Computed values

mBEEF predicts that HfV2SSe5 (space group P3m1) has a net magnetic moment of 0.2 μB/atom.

LDA predicts that C49 zirconium disilicide (ε_[100] = +3%, uniaxial) has a density of states within about 0.2 eV of the Fermi level of 0.281 states/eV per atom.

r²SCAN gives fluorite-type CoSi2 (space group Fm-3m) a volume of 13 Å³/atom. In the lab, it shows a volume of 12.87 Å³/atom (diffraction).

PBEsol gives RhRbSe2 (space group R3m) (remark: without LO-TO splitting) a highest zone-center phonon frequency of 234 cm-1.